We ran DFT (PBEsol) on a t-tellurium(0001) slab (9.9-Å-thick slab) and found that its surface energy γ is 0.48 J/m^2.
When MoWS$_{2}$Se$_{2}$ (Pm) is calculated with PBE+D3(BJ), the volume is 18.5 Å3/atom.
When a Ga$_{3}$AsSb$_{2}$(1 0 0) slab (I$\bar{4}$m2) (10.6-Å-thick slab) is calculated with SCAN, the E$_{vac}$ − E$_{CBM}$ is 4.13 eV.
We ran DFT (PBEsol) on AlCo$_{2}$O$_{4}$ spinel and found that its computed energy gap is 0.00 eV.
We ran PW91 on an Au$_{4}$Cr(1 1 0) slab (I4/m) (4.6-Å-thick slab) and found that its magnetic moment per atom is 0.82 μ_B/atom.
When a (11-20) film of CaAlSi (about 10 Å thick (on the ordered crystal's own axes), with Mg for the outermost Ca) is calculated with r2SCAN meta-GGA, the E$_{vac}$ − E$_{F}$ is 4.59 eV.
When a freestanding sheet of BiSbSeTe$_{2}$ (P2/m) (1L) is calculated with PBE+D3, the ionization potential is 5.07 eV.
We ran DFT (PBEsol) on a (0001) thin film of Ni (nickel) (thickness ≈ 12 Å, Au substituted for the outermost Ni) and found that its mean nearest-neighbour (NN) spacing is 2.442 Å, its z$_{max}$ − z$_{min}$ of the atomic positions is 10.91 Å and its nearest-neighbour distance from a substitution site to the rest of the slab is 2.833 Å.
We ran r2SCAN meta-GGA on a Ti dopant on an Y site ($\mathrm{Ti_{Y}}$) in NaYF$_{4}$ (sodium yttrium fluoride) (R$\bar{3}$m) (site fraction 1/4) and found that its total spin magnetic moment of the cell is 1 μB and its largest local magnetic moment (spin contribution) is 0.938 μB.
When Au$_{7}$W (Im$\bar{3}$m) is calculated with r2SCAN meta-GGA, the formation energy from the elements is 0.43 eV per atom.
We ran HSE06@PBE on the (111) surface of K2PdCl6 (Fm-3m) (17.2 Å film) and found that its computed minimum direct energy gap is 2.479 eV.
We ran rev-vdW-DF2 on Sn2S3Se (P21/m) and found that its computed minimum direct energy gap is 0.761 eV.
When a neutral Zr-on-Hf antisite in HfZrC2 (R-3m) (28-atom cell) is calculated with optB86b-vdW, the near-Fermi-level density of states (DOS, window half-width ≈ 0.4 eV) is 0.157 states/eV per atom.
As measured, TiO2 (P42/mnm) has a volume of 10.39 Å³/atom (300 K, diffraction). When TiO$_{2}$ (titania) (P3$_{2}$21) is calculated with PET-OMAD-S+D3(BJ) (machine-learned potential), the volume is 16.8 Å3/atom.
When C substituting for N (site 3 of 3) in Al5GaN6 (P31m) (5.56% C) is calculated with DFT (PBEsol), the lattice parameter a is 5.420 Å, the cell length c is 5.054 Å, the average bond length at the dopant site (4 nearest neighbors) is 1.959 Å and the ΔV/V (per-atom volumes) is 0.988 %.
When the neutral Cd vacancy ($\mathrm{V_{Cd}}$) in PbCdNa$_{2}$ (F$\bar{4}$3m) (relative to the pure elements, supercell of 32 atoms) is calculated with PET-OMat-S (machine-learned potential), the E$_{f}$ is 0.39 eV.
When a ZnHgSSe(11$\bar{2}$0) slab (P3m1) (6.1-Å-thick slab) is calculated with DFT (PBEsol), the surface energy γ is 0.25 J/m^2.
We ran DFT (PBEsol) on MoNiSi (F-43m) and found that its formation energy from the elements is -0.01 eV per atom.
When an As dopant on a S site ($\mathrm{As_{S}}$) (site 2 of 2) in Pb$_{4}$S$_{3}$Se (R$\bar{3}$m) (site fraction 1/12) is calculated with MACE-MPA-0 (machine-learned potential), the substitutional energy is 1.31 eV.
When a neutral Sn-on-Si antisite defect ($\mathrm{Sn_{Si}}$) in Sn$_{3}$SiGe$_{4}$ (Cm) (relative to the pure elements, supercell of 32 atoms) is calculated with DFT (PBE), the E$_{f}$ is 0.01 eV.
We ran WC on a PtLaGe(1 1 0) slab (I4$_{1}$md) (6.1-Å-thick slab) and found that its E$_{vac}$ − E$_{F}$ is 3.57 eV.
We ran PET-OMat-S+D3(BJ) (machine-learned potential) on the (1 1 0) facet of hafnon (hafnium orthosilicate) (7.0-Å-thick slab) and found that its surface energy γ is 1.57 J/m^2.
In experiments on La2O3 (Ia-3), the volume is 18.62 Å³/atom (diffraction). We ran DFT (PBE) on hexagonal lanthana and found that its volume is 16.6 Å3/atom.
As measured, the (110) surface of ZnS (F-43m) has an ionisation energy of 7.5 eV ((110) face, photoemission). We ran PBEsol+D3 on the (1 1 0) facet of sphalerite (zinc sulphide) (9.6-Å-thick slab) and found that its ionization potential is 6.14 eV.
When a (100) thin film of MoWSi$_{4}$ (~8 Å slab cut parallel to {001} of the tetragonal parent structure, with As occupying the outermost Si sites) is calculated with DFT (PBE), the E$_{vac}$ − E$_{F}$ is 4.72 eV.
When undoped MgCl2 (R-3m) is measured, the band gap is 7.5 eV (estimated from Cl K X-ray emission and absorption spectra). When a Se dopant on a Cl site ($\mathrm{Se_{Cl}}$) in β-magnesium dichloride (+1% biaxial strain in the (0001) plane, 1/36 doping) is calculated with HSE06@PBE, the computed max. energy gap near E$_{F}$ is 3.665 eV, the computed E$_{gap}$ (HOMO-LUMO) is 1.663 eV, the total spin magnetic moment of the cell is 1 μB and the largest local magnetic moment (spin contribution) is 0.336 μB.
We ran HSE06 hybrid DFT on MnNbC (Pnc2) and found that its largest local magnetic moment (spin contribution) is 3.060 μB.
In the lab, HfO2 (phase not stated) shows an electron affinity of 2.7 eV. We ran DFT (PBEsol) on the (1 0 0) facet of HfO$_{2}$ (hafnia) (Pca2$_{1}$) (10.4-Å-thick slab) and found that its E$_{vac}$ − E$_{CBM}$ is 3.08 eV.
We ran DFT (PBE) on a (101) thin film of Fe$_{2}$LaP$_{2}$ (~7 Å thick, indexed on the ordered crystal's axes, outermost P replaced by Bi) and found that its magnetic moment per atom is 0.69 μ_B/atom.
When BiCo$_{2}$Zr$_{2}$Sb (P$\bar{4}$m2) is calculated with DFT (PBE), the computed energy gap is 1.00 eV.
We ran DFT-LDA on the (010) surface of Li2TaNbN4 (C2/m) (4.6 Å film) and found that its mean nearest-neighbour (NN) spacing is 2.012 Å, its distance between the top and bottom atomic planes of the slab is 3.004 Å and its shortest interatomic distance d$_{min}$ is 1.957 Å.
When PtSnS$_{4}$ (C2/m) is calculated with DFT-LDA, the electron band mass is 0.39 mₑ.